Computed values

r2SCAN meta-GGA gives Al2CoFe4 (space group R-3m) a shear modulus of elasticity of 80 GPa and a Young modulus of 205 GPa.
r2SCAN meta-GGA gives TiCo2Ge (space group Fm-3m) a shear modulus of elasticity of 99 GPa and a Young modulus of 256 GPa.
r2SCAN meta-GGA gives the (210) surface of MgZn3S4 (space group P-43m) a surface energy γ of 0.76 J/m^2.
DFT (PBEsol) gives Sr6Ni (space group Pnma) a formation energy of -0.02 eV/atom.
a learned potential, quasi-harmonic to first order, on a structure that the potential relaxed and DFT didn't gives half-Heusler ZrIrAs (space group F-43m) an average linear thermal expansion coefficient at 300 K (machine-learning potential) of 6.2 10⁻⁶/K, an average coefficient of linear thermal expansion between 300 and 1000 K from a machine-learned interatomic potential of 6.5 10⁻⁶/K, an average Grüneisen parameter at 300 K from a machine-learning potential of 1.61, a thermal pressure coefficient αK_T at 300 K (MLIP) of 3.32 MPa/K, a linear thermal expansion coefficient along the a axis at 300 K from a machine-learning potential of 6.2 10⁻⁶/K and a b-axis CTE at 300 K (ML potential) of 6.2 10⁻⁶/K.
r2SCAN meta-GGA gives Cu4LiSe4 (space group R-3m) (spin-paired calculation) a crystallographic density Dx of 5.61 g/cm^3, a cohesion energy of 3.35 eV/atom and a D(EF) of 0.687 per eV per atom.
r2SCAN meta-GGA predicts that a (30-4)-oriented NbCaO4 surface (space group P2_1/c) has a surface energy γ of 0.94 J/m^2.
r2SCAN meta-GGA gives a (11-20)-oriented Bi3AgZr5 surface (space group P6_3/mcm) a surface energy γ of 1.23 J/m^2.
r²SCAN+rVV10 gives Ga3AlSe4 (space group P63mc) an incompressibility of 32 GPa.
PBEsol+DMFT at 562 K with U = 5.2 eV, J = 0.71 eV and a fixed double counting gives Mn23Dy6 (space group Fm-3m) (u: 5.2, j: 0.71, double counting: fixed, bands: pbesol, kelvin: 562) (remark: 4f levels left out) a percentage of magnetic-ion-derived states at the poorer edge of the DMFT gap Eg, reported as 0 if Eg is zero or set by a wide band of 0.00 %.
r2SCAN meta-GGA predicts that Co4YB4 (space group P4_2/nmc) has an incompressibility of 235 GPa.
r2SCAN meta-GGA predicts that Al3Cu7Ca2 (space group P2/m) has an atomic volume of 15.7 Å3/atom.
r2SCAN meta-GGA gives monoclinic Ga2S3 (space group Cc) a formation energy of -0.81 eV/atom. Measurements on it find a formation enthalpy of -516.3 kJ/mol (298 K).
r2SCAN meta-GGA predicts that AlSbO3 (space group R-3) has a net magnetization of 0.00 μB per atom.
r²SCAN+rVV10 predicts that SrH2Cl4 (space group Fddd) has a formation energy of -1.57 eV/atom.
r²SCAN+rVV10 predicts that a (001)-oriented RbGe3As3 surface (space group Pnma) has a surface energy γ of 0.37 J/m^2.
r²SCAN+rVV10 predicts that MgCd3Te4 (space group Amm2) has a calculated bandgap of 1.53 eV.
r2SCAN meta-GGA gives MnCoAl2 (space group P4/mmm) an incompressibility of 119 GPa.
r2SCAN meta-GGA predicts that Ti2TbN (space group Cmmm) has a shear modulus of elasticity of 58 GPa and a Young modulus of 147 GPa.
r2SCAN meta-GGA predicts that Pd2Mg4Ca (space group P4_2/mnm) has a calculated bandgap of 0.00 eV.
G0W0@HSE06 gives Ta2O5 (space group C2) a lowest direct QP gap from one-shot GW starting from HSE06 of 4.86 eV and a G0W0 offset of the lowest direct gap above the band gap (HSE06 starting point) of 0.50 eV. Measurements on Ta2O5 (Amm2) find a band gap of 4.0 eV (powder, diffuse reflectance).
r2SCAN meta-GGA gives MgCdO2 (space group R-3m) a crystallographic density Dx of 6.27 g/cm^3, an energy relative to competing phases of 59 meV per atom and a cohesion energy of 4.17 eV/atom.
r2SCAN meta-GGA gives Ir2LiSi (space group Fm-3m) a formation energy of -0.74 eV/atom.
r2SCAN meta-GGA predicts that Cr5GeB2 (space group I4/mcm) has an incompressibility of 155 GPa.
HSE06 hybrid DFT gives CdAgNaSe2 (space group P3m1) a calculated bandgap of 0.74 eV.
HSE06 hybrid DFT predicts that Y2VO5 (space group C2/c) has an atomic volume of 14.1 Å3/atom.
r2SCAN meta-GGA predicts that a (111)-oriented cubic Ti2C surface has a surface energy γ of 2.47 J/m^2.
r²SCAN+U gives Mn11ZnO16 (space group C222) an incompressibility of 145 GPa.
r²SCAN+rVV10 predicts that Ag2KCl3 (space group Immm) has a shear modulus of elasticity of 9 GPa and a Young modulus of 24 GPa.
r2SCAN meta-GGA predicts that InNbHf2 (space group Fm-3m) has a crystallographic density Dx of 11.42 g/cm^3, an energy relative to competing phases of 93 meV per atom, a cohesion energy of 5.48 eV/atom and a D(EF) of 0.76 per eV per atom.
AFQMC on cohesion (against r²SCAN) gives Al2CO (space group R-3m) a cohesive energy correction ΔE_coh from AFQMC of -0.03 eV/atom.
r2SCAN meta-GGA predicts that AlCrSbO6 (space group P42nm) has a shear modulus of elasticity of 112 GPa and a Young modulus of 291 GPa.